DFT results

## C2H5N3S3 in Cc, monoclinic
evGW0@r2SCAN results
calculated minimum direct band gap: 4.116 eV

## ZnPtF6 in P-31c, trigonal
DD-r2SCANH results
calculated minimum direct band gap: 6.457 eV

## Al2InAs3 in Cmc2_1, orthorhombic
optB88-vdW results
calculated minimum direct band gap: 1.120 eV

## PbFI, 2D form
HSE06 results
calculated minimum direct band gap: 3.646 eV

## YBiO3 in P-3m1
AM05 results
calculated minimum direct band gap: 2.292 eV
measured: YBiO3 (defective fluorite-type cubic, Fm-3m): smallest direct gap = 3.6 eV (film, spectroscopic ellipsometry and optical transmission)

## Li4Pb2S5O in Cm, monoclinic, in the Li4Ge2S5O lattice
PBEsol results
calculated minimum direct band gap: 0.401 eV

## C2Cl2FNS in P212121, +1.2% biaxial strain in the (001) plane
LDA results
calculated minimum direct band gap: 3.685 eV

## PbS2 in P6_3mc, hexagonal
B3PW91 results
calculated minimum direct band gap: 1.299 eV

## scheelite-type BaWO4 in I4_1/a, tetragonal, applied [001]–[110] shear of +2.25%
mBEEF results
calculated minimum direct band gap: 5.154 eV

## CaMgF4 in Cmcm
HSE06 results
calculated minimum direct band gap: 8.185 eV

## BaAl2Ga2O7 in P63/m, at 1.5 GPa
HSE06 results
calculated minimum direct band gap: 5.886 eV
hole effective mass (harmonic mean over directions): 2.163 m_0

## CdPb3S3Se in Pmmm, orthorhombic, in the MgPb3S3Se lattice
HSE06 results
calculated minimum direct band gap: 0.610 eV

## HgBr in I4/mmm, tetragonal
r2SCAN+rVV10 results
calculated minimum direct band gap: 2.816 eV

## Ga4AlP5 in I-4m2, at 6 GPa
HSE06 results
calculated minimum direct band gap: 2.180 eV
median optical transition energy: 5.627 eV

## Pb3CdS2Se2 in R3m, rhombohedral, (11-20) biaxial strain, ε_∥ = -2.25%, ε_⊥ = 0
HSE12s results
calculated minimum direct band gap: 0.842 eV

## AgAlPbS4 in C2, monoclinic
HSEsol results
calculated minimum direct band gap: 1.012 eV